Calculated properties

With r²SCAN, from the elastic constants, we obtain for CaSc16Al47 [I4/mmm, #139] a vL (polycrystal) of 7.89 km s⁻¹, a S-wave velocity VS of the polycrystalline aggregate of 4.94 km s⁻¹ and a Debye characteristic temperature from elastic data of 625 K.

Calculations on Hg3CdTe4 [P-43m, #215] with DFT (r2SCAN) yield an incompressibility of 40 GPa.

Calculations on Ca3PbTe4 [Cmmm, #65] with r²SCAN+rVV10 yield a mass per unit volume of 5.29 g cm⁻³, a signed distance to the hull of all other phases (positive above) of 16 meV atom⁻¹ and an E_coh per atom of 4.01 eV/atom.

Calculations on CaRh [Cmcm, #63] with DFT (r2SCAN) (remark: the magnetic order is undecided) yield a largest atomic magnetic moment of 0.29 μ_B, a magnetization of 0.00 T, an abs(P(EF)) of 0.00 % and an energy of the lowest non-ferromagnetic order relative to the ferromagnetic state of -4 meV per magnetic atom.

Calculations on the (111) surface plane of SnSe3 [Cmcm, #63] with r²SCAN+rVV10 yield a surface formation energy of 0.13 J/m2.

Calculations on niobium gallium carbide MAX phase [P63/mmc, #194] (pH: 0) with a Pourbaix diagram (r²SCAN, with tabulated energies of ions and oxides) yield a ΔG_pbx (pH 0, 0.3 V) of 2.53 eV/atom, a fraction of non-O, non-H atoms dissolved or released as gas at pH 0 and 0.3 V of 50 % and a volume ratio of oxygen-containing solid products to the parent phase at pH 0 and 0.3 V of 1.5.

With r²SCAN+U, we obtain for a neutral oxygen vacancy defect (VO) in Ca5MnO6 [C2/m, #12] (O-rich) an energy of formation of 6.61 eV.

Calculations on the (0001) surface plane of Nb7Ni6 mu phase with DFT (r2SCAN) yield a surface formation energy of 2.40 J/m2.

With r²SCAN+rVV10, against HSE06's band edges, we obtain for arsenic incorporated on the sulfur sublattice (AsS) in MgCd3S4 [P-43m, #215] a defect donor level below the conduction band edge of 2.07 eV, an acceptor ionisation energy (EA − EV) of 1.29 eV and an ionisation energy of the defect's deepest level with respect to the closer band edge of 1.29 eV.

Calculations on Ba7Cd(O2)8 [Cm] (no spin) with PBE0 yield a mean atomic volume of 16.4 Å^3/atom.

Calculations on Th2AgZnSi2 [P-6m2, #187] with r²SCAN+rVV10 yield a total magnetic moment per atom of 0.00 Bohr magnetons per atom.

Calculations on Li2VO3 [C2/m, #12] with hybrid DFT (HSE06) yield a theoretical energy gap of 2.95 eV.

Calculations on the (001) surface plane of ThGeTe [I4/mmm, #139] with RPBE yield a nitrogen adsorption energy calculated with the RPBE functional of 1.20 eV.

Calculations on LiSb3O4I2 [Amm2] with r²SCAN+rVV10 yield a mean atomic volume of 19.0 Å^3/atom.

With hybrid DFT (HSE06), we obtain for AgInTeS [Cc, #9] a theoretical lowest direct bandgap of 1.15 eV, a theoretical fundamental gap including spin–orbit effects of 1.07 eV, a mass per unit volume of 5.45 g cm⁻³ and a signed distance to the hull of all other phases (positive above) of 22 meV atom⁻¹.

Calculations on the (101) surface plane of AgCd2AlS4 [I-42m, #121] with DFT (r2SCAN) yield a surface formation energy of 0.50 J/m2.

Calculations on Ta2MoSeS5 [Cm, #8] with r²SCAN+rVV10 yield an E_form of -1.08 eV/atom.

With RPBE, we obtain for W2Si [Fddd, #70] (slab: large) a H2O adsorption energy (RPBE) of -0.68 eV, a NH3 adsorption energy (RPBE) of -1.16 eV and an E_ads(H2O) − E_ads(NH3) (RPBE) of 0.484 eV.

Calculations on iron at an interstitial site (Fe_{i}) in CdZn3Se4 [P-43m, #215] with DFT (r2SCAN) (remark: may include the filling of a band) yield a Fe binding energy (one added atom) of -3.39 eV.

With DFT (r2SCAN), we obtain for the (101) surface plane of HfMoAl [Imma, #74] a surface formation energy of 2.21 J/m2.

With DFT (r2SCAN), we obtain for interstitial Ne in ZrNbAl6 [P4/mmm] a volume occupied by a single inserted Ne atom of 18.9 Å^3 and a ΔM_tot of the cell on adding one Ne atom of 0.00 μ_B.

Calculations on CaYIn6 [P4/mmm, #123] with DFT (r2SCAN) yield a reflectivity at 58.4 nm (TDDFT) of 0.50 %, a reflectivity at 30.4 nm (TDDFT) of 0.54 %, a TD-DFT optical penetration depth δp at λ = 58.4 nm of 33.8 nm and a TD-DFT optical penetration depth δp at λ = 30.4 nm of 18.5 nm.

With r²SCAN+rVV10, we obtain for Cs2Sb3Te6 [C2/m] an incompressibility of 24 GPa.

With DFT (r2SCAN), we obtain for sulfur at an interstitial site (S_{i}) in Ta4N5 [I4/m, #87] a S binding energy (one added atom) of -3.94 eV, a volume occupied by a single inserted S atom of 9.2 Å^3 and a ΔM_tot of the cell on adding one S atom of 0.00 μ_B.